Computed values

HSE06 run on TlZn2AuO4 [R-3m] finished: calculated smallest direct gap = 1.45 eV, calculated Eg (with SOC) = 0.37 eV
HSE06 run on RbKZrCl₃F₃ [P3̄, trigonal] finished: calculated smallest direct gap = 6.14 eV, calculated Eg (with SOC) = 6.10 eV
HSE06 run on CaC₂ [I4/mmm, tetragonal] finished: calculated smallest direct gap = 3.76 eV
HSE06 run on Mn₂TeSe [P6̄m2, hexagonal] finished: calculated smallest direct gap = 2.13 eV [experimental value: Mn2TeSe (alloy, P63mc): band gap 2.7 eV (film, UV-visible optical transmission)]